DFT results

MACE-MPA-0+D3(BJ) (machine-learned potential) run on antimony telluride (Sb2Te3) (Pnma) finished: K0 = 24 GPa; vs measured: Sb2Te3 (alpha, rhombohedral, R-3m): bulk modulus = 36.1 GPa (powder, equation of state from earlier experiments)